LaRu4P12 in Im-3 / DFT (PBEsol) / bulk modulus 179 GPa [experimental value: bulk modulus 172 GPa (filled skutterudite)]
spinel Cr$_{2}$CdSe$_{4}$ in Fd$\bar{3}$m, no. 227 / DFT (PBEsol) / bulk modulus 76 GPa [experimental value: bulk modulus 81 GPa (powder, 300 K, synchrotron XRD in helium)]
trippkeite (CuAs$_{2}$O$_{4}$) / r2SCANh / bulk modulus 36 GPa
ZrGeO$_{4}$ in I4$_{1}$/a, no. 88 / PBE+D3 / bulk modulus 211 GPa [experimental value: bulk modulus 238 GPa (high-pressure angle-dispersive powder X-ray diffraction)]
hexagonal La2O3 in P-3m1 / vdW-DF3-opt2 / bulk modulus 121 GPa [experimental value: bulk modulus 113 GPa (A-type hexagonal)]
diaspore (AlO$_{2}$H) in Pnma, no. 62 / r2SCAN+D3 / bulk modulus 161 GPa [experimental value: bulk modulus 145.3 GPa (ultrasonics by Haussühl)]
rock-salt PbSe in Fm-3m / r2SCAN+D4 / bulk modulus 52 GPa [experimental value: bulk modulus 54.1 GPa (298 K)]
cubic perovskite MnKF$_{3}$ / r2SCAN+D3 / bulk modulus 71 GPa [experimental value: bulk modulus 64 GPa (cubic perovskite, 298 K, Murnaghan equation of state fit, X-ray diffraction under pressure)]
Be3Al2Si6O18 in P6/mcc / vdW-DF-cx / bulk modulus 173 GPa [experimental value: bulk modulus 176 GPa (beryl, single crystal, 298 K, adiabatic)]
PbBrF in P4/nmm / LAK / bulk modulus 42 GPa
AlScO$_{3}$ perovskite in Pnma, no. 62 / r2SCANh / bulk modulus 234 GPa [experimental value: bulk modulus 218 GPa (orthorhombic perovskite, 298 K)]
CuCa$_{2}$O$_{3}$ in Immm, no. 71 / DFT (r2SCAN) / bulk modulus 125 GPa
cubic CeO$_{2}$ / r2SCAN+D3 / bulk modulus 195 GPa [experimental value: bulk modulus 230 GPa (fluorite, pressure derivative 4, diamond anvil cell compression)]
fcc Al / AM05 / bulk modulus 87 GPa [experimental value: bulk modulus 70 GPa (typical value)]
B1 PbS / RPBE / bulk modulus 47 GPa [experimental value: bulk modulus 58.6 GPa (295 K, Voigt-Reuss-Hill average of measured elastic constants)]
Ca3Ga3TaSi2O14 in P321 / DFT (r2SCAN) / bulk modulus 113 GPa
rock-salt RbF in Fm$\bar{3}$m, no. 225 / rev-vdW-DF2 / bulk modulus 29 GPa [experimental value: bulk modulus 27.72 GPa (NaCl structure, 298 K, from single-crystal elastic constants)]
zinc-blende AlAs in F-43m / hybrid DFT (HSE06) / bulk modulus 76 GPa [experimental value: bulk modulus 74 GPa (zincblende)]
TbPO4 in I41/amd / rev-vdW-DF2 / bulk modulus 148 GPa
niningerite (MgS) / PBEsol, Reuss's bound at 300 K, on the crystal relaxed again in that / bulk modulus 74 GPa [experimental value: bulk modulus 78.9 GPa]
cubic Na$_{2}$S / r2SCANh / bulk modulus 31 GPa [experimental value: bulk modulus 49.4 GPa (antifluorite)]
BiMn2O5 in Pbam / hybrid DFT (HSE06) / bulk modulus 140 GPa [experimental value: bulk modulus 138 GPa (synchrotron powder XRD in diamond anvil cell)]
FeSi-type CoSi / OFR2 / bulk modulus 245 GPa [experimental value: bulk modulus 207 GPa]
Os in P6$_{3}$/mmc, no. 194 / revPBE+D3 / bulk modulus 430 GPa [experimental value: bulk modulus 395 GPa (hcp)]
YAG (Al$_{5}$Y$_{3}$O$_{12}$) in Ia$\bar{3}$d, no. 230 / MS2 / bulk modulus 185 GPa [experimental value: bulk modulus 180 GPa]
CaO$_{2}$H$_{2}$ in P$\bar{3}$m1, no. 164 / AM05, Reuss's bound, as under hydrostatic pressure / bulk modulus 25 GPa [experimental value: bulk modulus 32.4 GPa (trigonal portlandite (brucite group), single crystal, Brillouin spectroscopy)]
NaCl-type SrO / BEEF-vdW / bulk modulus 81 GPa [experimental value: bulk modulus 91.3 GPa (powder)]
Mn$_{2}$SiO$_{4}$ in Pnma, no. 62 / r2SCAN+U / bulk modulus 129 GPa [experimental value: bulk modulus 128 GPa (300 K, isothermal, isotropic average)]
zinc-blende AlP / rVV10 / bulk modulus 81 GPa [experimental value: bulk modulus 95 GPa]
rock-salt NaBr / r2SCAN0 / bulk modulus 22 GPa [experimental value: bulk modulus 20.5 GPa]
buetschliite (K$_{2}$CaC$_{2}$O$_{6}$) / r2SCAN0, Reuss's bound, as under hydrostatic pressure / bulk modulus 50 GPa [experimental value: bulk modulus 48.8 GPa (single crystal, 298 K, single-crystal synchrotron XRD in helium to 6 GPa)]
B2 CdTm / r2SCAN0 / bulk modulus 68 GPa